Computed values

With DFT-PBE, we obtain for Al1 Br4 Cs1 [Pnma] a volume of 41.8 Å3/atom. In experiments on it, the volume is 38.05 Å³/atom (293 K, diffraction).
Calculations on Cd1 Mg2 O6 Zn3 [Cm] with DFT-PBE yield a volume of 13.0 Å3/atom.
Calculations on Co1 Sc2 [I4/mcm] with SevenNet-l3i5 (machine-learned potential) yield a volume of 18.7 Å3/atom. Experiment gives it a volume of 19.04 Å³/atom (diffraction).
Calculations on Al2 Ga2 Hf1 Sc3 [C2/m] with DFT-PBE yield a volume of 19.0 Å3/atom.
Calculations on L11 CoPt [R-3m] with DFT-PBE yield a volume of 13.6 Å3/atom. Experiment gives CoPt (P4/mmm) a volume of 13.34 Å³/atom (diffraction).
Calculations on ordered Mg0.4Cd0.4Hg0.2Te0.4Se0.6 [P1] with DFT (r2SCAN) yield a volume of 30.5 Å3/atom.
Calculations on Bi1 Na1 S2 [R-3m] with DFT-PBE yield a volume of 24.5 Å3/atom.
Calculations on BiSbTe3 [P21/m] with PBE+D3(BJ) yield a volume of 32.6 Å3/atom.
With DFT (LDA), we obtain for C1 Ge1 Si2 [P-4m2] a volume of 14.8 Å3/atom.
With DFT (r2SCAN), we obtain for B1 LiCl a volume of 16.8 Å3/atom. Measurements on it find a volume of 17.00 Å³/atom (diffraction).
With PW91, we obtain for BaSrHfZrO6 [Pmmm] a volume of 14.7 Å3/atom.
Calculations on Ge3 Si2 Sn1 [Cmc21] with GFN1-xTB (tight binding) yield a volume of 24.4 Å3/atom.
Calculations on B6 N3 P2 Sb1 [P31m] with PET-OMAD-S (machine-learned potential) yield a volume of 9.6 Å3/atom.
Calculations on Hg2As3I [C2/c] with PET-OMat-S (machine-learned potential) yield a volume of 28.7 Å3/atom.
With GFN1-xTB (tight binding), we obtain for ordered Sn0.25Si0.625Ge0.125 [P3m1] a volume of 24.7 Å3/atom.
With MACE-MPA-0+D3(BJ) (machine-learned potential), we obtain for baddeleyite (ZrO2) a volume of 12.1 Å3/atom. As measured, it has a volume of 11.73 Å³/atom (298 K, diffraction).